r²SCAN run on Ni1 P1 Ti1 [P-6m2, hexagonal] finished: volume = 13.1 Å³ per atom
r²SCAN run on Cs2PbBr6 [Fm-3m] finished: volume = 37.6 Å³ per atom
HSE06+D3(BJ) run on β-selenium dioxide [Pmc21, orthorhombic], -0.8% biaxial strain in the (001) plane finished: volume = 13.9 Å³ per atom [experiment: unstrained SeO2 (P42/mbc): volume = 14.65 Å³/atom (173 K, diffraction)]
MS1 run on C3 Ge1 Si4 [P-43m, cubic], at 1.5 GPa finished: volume = 12.6 Å³ per atom
PET-OMAD-S (machine-learned potential) run on magnesium germanium nitride [I-42d, tetragonal] finished: volume = 11.8 Å³ per atom
PET-OMat-S (machine-learned potential) run on B3 N6 Na1 Sr4 [Im-3m, cubic] finished: volume = 15.7 Å³ per atom [experiment: volume = 15.48 Å³/atom (diffraction)]
PBEsol+D3(BJ) run on Bi2 K1 Mg4 Sb1 [P4/mmm, tetragonal] finished: volume = 28.9 Å³ per atom
r²SCAN run on Mo1 V4 Zr1 [F-43m, cubic] finished: volume = 15.2 Å³ per atom
optB88-vdW run on V6N [P-31m] finished: volume = 12.4 Å³ per atom
r²SCAN run on Fe5 Ni1 [P4/mmm, tetragonal], +1.5% uniaxial strain along [001] (remark: not the ground state) finished: volume = 11.8 Å³ per atom
r²SCAN run on cubic CaTiO3 [Pm-3m] finished: volume = 11.4 Å³ per atom [experiment: CaTiO3 (Pnma): volume = 11.17 Å³/atom (diffraction)]
PET-MAD-S 1.6 (machine-learned potential) run on YAlTe2 [Pm] finished: volume = 27.0 Å³ per atom